Crystal, Space group, Case, Method, Remark, Atomic volume [Å³ per atom], measured
Hf2VAu, P4/mmm, -, PET-OMat-S (machine-learned potential), -, 19, -
Ni2PdSc6Zn3, Cmmm, -, MACE-MPA-0 (machine-learned potential), -, 18, -
AlAsBGa2Sb3, Pm, -, HSE06, -, 24, -
K2Cd2SPo2, C2/m, -, PBEsol, -, 34, -
ScZr2MgN, P4/mmm, +0.8% biaxial strain in the (001) plane, PET-OMat-S (machine-learned potential), -, 19, -
Cl2Pb3Si, C2/m, -, PBEsol, doubtful: it relaxed to a cell whose proportions differ from the given one's by over 8%, 29, -
AgAuIn4, P4/mmm, -, WC, -, 24, -
InS2Sc, P63/mmc, -, r2SCANh, -, 23, -
HfTiAg, P4/nmm, -, MACE-MPA-0 (machine-learned potential), -, 19, -
PbP2O6, C2/m, -, LDA+U, -, 14, PbP2O6 (P21/c): volume = 13.91 Å³/atom (diffraction)
HgSiSr, P63/mmc, -, PET-OMat-S (machine-learned potential), -, 27, -
1T-titanium diselenide, -, -1.2% axial strain in the [1-100] direction, r2SCAN+D3(BJ), -, 22, unstrained TiSe2 (P-3m1): volume = 21.60 Å³/atom (diffraction)
BePbCd2S4, I-42m, -, PET-OMat-S (machine-learned potential), -, 24, -
SrIrNiP2, I-4m2, -, MACE-MPA-0 (machine-learned potential), -, 18, -
Ba3PbZr2O9, P-3m1, -, vdW-DF3-opt2, -, 15, -
ordered Mo1.5W1.5Pt, R32, -, SevenNet-l3i5 (machine-learned potential), -, 16, -